WMoCo₆ (P6̄m2, no. 187) was studied in PBE, where its density of states within about 0.2 eV of the Fermi energy equals 0.716 states/eV per atom, its electron spin polarization in an energy window around EF equals -12.80 % and its largest local spin magnetic moment μ_spin equals 0.410 Bohr magnetons.
Cs₃NiF₅ (P4/mbm, no. 127) was studied in MACE-MPA-0 (machine-learned potential), where its elastic stiffness coefficient c11 equals 23.95 GPa, its elastic stiffness coefficient c12 equals 11.43 GPa, its elastic stiffness coefficient c13 equals 10.22 GPa, its elastic stiffness coefficient c33 equals 13.92 GPa and its elastic stiffness coefficient c44 equals -2.36 GPa.
ScGe₂SbTe₅ (P3m1, no. 156) was studied in rVV10, where its harmonic average of the effective mass of holes over crystal directions equals 0.157 m_e.
Within TPSS, LaIr₃Si₂ (P6/mmm, no. 191) (at 2.5 GPa) is found to have a density of states within about 0.2 eV of the Fermi energy of 0.240 states/eV per atom.
Within MACE-MPA-0 (machine-learned potential), Zr₃Si₃N₈ (P6̄, no. 174) (remark: without LO-TO splitting) is found to have a highest optical phonon frequency at Γ of 767 cm-1.
KScSn₂O₆ (P4/mmm, no. 123) was studied in r²SCAN, where its calculated lowest direct bandgap equals 2.810 eV.
Within vdW-DF-C09, a freestanding sheet of HfSnS₂Se₂ (-1.6% biaxial strain in its plane) is found to have a vacuum work function of 6.0 eV.
As₈Te₉ (R3̄m, no. 166) was studied in LDA, where its density of states within about 0.4 eV of the Fermi energy equals 0.208 states/eV per atom.
Within Stillinger-Weber (force field), Hg₄SeTe₂S (Aem2, no. 39) is found to have a V/N of 30 Å³/atom.
CoCrTe₄ (P2₁/c, no. 14) was studied in PET-OMat-S (machine-learned potential) (remark: without LO-TO splitting), where its highest optical phonon frequency at Γ equals 315 cm-1.
In2Ga3AlSb6 (Cm) was studied in PBE, where its V/N equals 32 Å³/atom.
In the lab, Al2O3 (R-3c) at ambient pressure shows a volume of 8.48 Å³/atom (diffraction). α-Al₂O₃ (at 3 GPa) was studied in rigid-ion Morse (force field), where its V/N equals 8 Å³/atom.
Ti₂Ni₂AlSb (R3m, no. 160) (-0.8% biaxial strain in the (0001) plane) was studied in PET-OMat-S (machine-learned potential), where its energy difference ΔE with respect to the unstrained lattice equals 1.591 meV/atom and its mean in-plane stress (negative in compression) equals -1.940 GPa.
Within HSE06@PBE, Cd4SSe2Te (Pm) (-2% biaxial strain in the (001) plane) is found to have a calculated lowest direct bandgap of 0.960 eV.
InGaTe₂ (I222, no. 23) (-1.5% biaxial strain in the (001) plane) was studied in PET-MAD-S 1.6 (machine-learned potential), where its lowest optical phonon frequency at Γ (imaginary shown as negative) equals -46.30 cm-1.
BeCl2 (P-3m1) was studied in PBE+D3, where its low-frequency dielectric constant equals 71.